First-principles data

Compound, Space group, Case, experimental value, Method, Remark, Result
alpha-SnSe, -, -, "formation enthalpy -91 kJ/mol (298 K, thermochemical tables)", DFT-LDA, doubtful: it includes the strain energy of another functional's geometry, energy of formation -0.41 eV/atom
Pt2Se3S, -, 2D sheet, -, GFN1-xTB (tight binding), doubtful: the cell and its end members may not have kept one structure, energy of mixing from PtS2 and PtSe2 as such sheets -9.302 meV/atom
GeSiO4, Cmmm, "Ga(Si) defect, 1 in 8", -, DFT (PBEsol), doubtful: it includes the strain energy of another functional's geometry, substitution energy 4.22 eV
(110) chalcopyrite CuInS2 surface, I-42d, 3.9 Å film, bulk CuInS2 (I-42d): band gap 1.53 eV (bulk), PBE+D3, -, calculated band gap 1.38 eV
In4As3P, P-43m, -, -, GFN1-xTB (tight binding), -, volume 27.7 Å³/atom
CdZn2Se3, Imm2, -, -, PBE0@PBE, -, calculated band gap 2.40 eV
scheelite-type ZrGeO4, -, "neutral V(Zr) defect, 24-atom cell, from the pure elements", -, DFT (PBEsol), doubtful, defect formation energy 17.10 eV
(001) NiAl2 surface, Immm, 12.0 Å film, -, PW91, -, density of states within about 0.2 eV of the Fermi level 0.518 states/eV per atom